Calculated properties

We ran r2SCAN on Li$_{5}$TlCl$_{8}$ (Cmmm) and found that its bulk modulus is 24 GPa.
When CsMgH$_{3}$ (R$\bar{3}$m) is calculated with r2SCAN, the bulk modulus is 25 GPa.
We ran r2SCAN on SmCrS$_{3}$ (Pnma) and found that its bulk modulus is 96 GPa.
When Si2SeS (P21/m) is calculated with r2SCAN+rVV10, the bulk modulus is 38 GPa.
When NbV2O6 (Amm2) is calculated with r2SCAN+U, the bulk modulus is 195 GPa.
When LiCo(PO4)(OH) (P-1) is calculated with r2SCAN, the bulk modulus is 118 GPa.
We ran r2SCAN+rVV10 on ZnAu2(CN)4 (C2/c) and found that its bulk modulus is 32 GPa. When ZnAu2(CN)4 (alpha polymorph, hexagonal, quartz-like, P6222) is measured, the bulk modulus is 16.7 GPa (298 K, variable-pressure crystallography).
When SiPN3 (P21) is calculated with r2SCAN, the bulk modulus is 147 GPa.
We ran r2SCAN+U on delafossite CuFeO2 (R-3m) and found that its bulk modulus is 159 GPa. In the lab, it shows a bulk modulus of 156 GPa (delafossite, powder, 3rd-order Birch-Murnaghan fit, high-pressure XRD).
When Ra5Sb2O2 (P4/mmm) is calculated with r2SCAN+rVV10, the bulk modulus is 38 GPa.
When Rb$_{2}$LiCl$_{3}$ (Cmcm) is calculated with r2SCAN+rVV10, the bulk modulus is 23 GPa.
When Ti$_{2}$ZnN (Cmcm) is calculated with r2SCAN, the bulk modulus is 165 GPa.
We ran r2SCAN+rVV10 on Ca2Sb (I4/mmm) and found that its bulk modulus is 39 GPa.
We ran r2SCAN+U on NaCaMnO$_{4}$ (Cmcm) and found that its bulk modulus is 80 GPa.
We ran r2SCAN on YCuSeS (P3m1) and found that its bulk modulus is 74 GPa.
We ran r2SCAN on MgCr3VS8 (R3m) and found that its bulk modulus is 66 GPa.